DFT results

When orthorhombic copper tungsten oxide (Cu2WO4) [Fmm2] is calculated with r2SCANh, the atomic volume is 13 Å3/atom. Experiment gives Cu2WO4 (P1) a volume of 12.58 Å³/atom (diffraction). When CdGaCrF5 [Pmmm] is calculated with r2SCAN+U, the atomic volume is 18 Å3/atom. When monoclinic cesium aluminum fluoride (CsAlF4) [C2/c] is calculated with PBE, the atomic volume is 23 Å3/atom. As measured, CsAlF4 (P-62m) has a volume of 16.12 Å³/atom (diffraction). When monoclinic KB2F7 [C2] is calculated with PBE, the atomic volume is 20 Å3/atom. When orthorhombic zinc beryllium oxide (ZnBe4O5) [Pna2_1] is calculated with HSE06, the atomic volume is 8 Å3/atom. When SbBO3 [P21/c] (no spin) is calculated with r2SCAN, the atomic volume is 14 Å3/atom. We ran HSE06 on orthorhombic Cu3BS3 [C222_1] and found that its atomic volume is 14 Å3/atom. When tetragonal Ce4AuN4Br3 [P4mm] is calculated with r2SCAN, the atomic volume is 20 Å3/atom. We ran r2SCAN+rVV10 on La2GeI2 [P-3m1] and found that its atomic volume is 38 Å3/atom. As measured, La2GeI2 (P-3m1) has a volume of 37.29 Å³/atom (diffraction). We ran r2SCAN on cubic calcium copper oxide (CaCu3O4) [Pm-3n] and found that its atomic volume is 11 Å3/atom. When YAlC [Cmcm] is calculated with r2SCAN, the atomic volume is 16 Å3/atom. When tetragonal intermetallic CeTh [P4/nmm] is calculated with r2SCAN, the atomic volume is 30 Å3/atom. When hexagonal cadmium nickel oxide (CdNiO3) [P6_3/mmc] is calculated with r2SCAN+U, the atomic volume is 11 Å3/atom. We ran r2SCAN on tetragonal intermetallic Li3BaMg [I4mm] and found that its atomic volume is 32 Å3/atom. When ZrNi3B2 [P6/mmm] is calculated with r2SCAN, the atomic volume is 10 Å3/atom. When tetragonal intermetallic ScTi2NbZn2 [P4/mmm] is calculated with PBE, the atomic volume is 17 Å3/atom.